PW91 run on cubic perovskite CsCdBr3 (Pm-3m) finished: calculated Eg (direct) = 0.836 eV; vs experiment: CsCdBr3 (P63/mmc): optical gap 4.1 eV (experimental value quoted from earlier work)
HSE06@PBE run on InBPSb (P3m1) finished: calculated Eg (direct) = 1.168 eV
HSE06@PBE run on villiaumite (NaF) finished: calculated Eg (direct) = 8.511 eV; vs experiment: band gap 11.5 eV
GW (G₀W₀@PBE) run on CaMg2As2 (P-3m1), -0.75% biaxial strain in the (0001) plane finished: calculated Eg (direct) = 2.575 eV
GW (G₀W₀@PBE) run on rock-salt SrSe (Fm3̄m) finished: calculated Eg (direct) = 4.116 eV; vs experiment: smallest direct gap 4.47 eV (NaCl type, single crystal, 2 K, direct gap at X point)
DFT-LDA run on LiBGeO₄ (I4̄), 1.5 GPa finished: calculated Eg (direct) = 5.000 eV
HSE06 hybrid DFT run on KO₃Br (R3m), under biaxial strain of +3.6% in the (0001) plane, other dimensions fixed (remark: doubtful: the step to a band edge, which was taken from another method's bands, may not hold here) finished: calculated Eg (direct) = 5.458 eV
GW (G₀W₀@PBE) run on MgHgS2 (P-4m2), +2% biaxial strain in the (001) plane finished: calculated Eg (direct) = 1.964 eV